{"formula": "Bi2Sc3Te", "sg": "C2/m, No. 12", "xc": "r2SCAN+rVV10", "net moment [μB per atom]": 0.00}
{"formula": "YNiGe2", "sg": "Cmcm", "xc": "DFT-r2SCAN", "net moment [μB per atom]": 0.00}
{"formula": "Ga20La12O47Se", "sg": "P1, No. 1", "xc": "DFT-HSE06", "net moment [μB per atom]": 0.00}
{"formula": "Pd3Gd", "sg": "Pm-3m, No. 221", "xc": "DFT-r2SCAN", "remark": "the magnetic order is undecided", "net moment [μB per atom]": 1.78, "measured": "saturation moment per atom 1.75 μB (cubic AuCu3 type, 1.8 K, isothermal magnetisation)"}
{"formula": "Bi11MnF36", "sg": "C2", "xc": "r2SCAN0", "remark": "the magnetic order is undecided", "net moment [μB per atom]": 0.08}
{"formula": "AlOs3Hf2", "sg": "R-3m, No. 166", "xc": "DFT-r2SCAN", "net moment [μB per atom]": 0.24}
{"formula": "WNiSrBaO6", "sg": "F-43m, No. 216", "xc": "r2SCAN+U", "net moment [μB per atom]": 0.00}
{"formula": "GaCo2Fe2", "sg": "R-3m, No. 166", "xc": "DFT-r2SCAN", "net moment [μB per atom]": 1.75}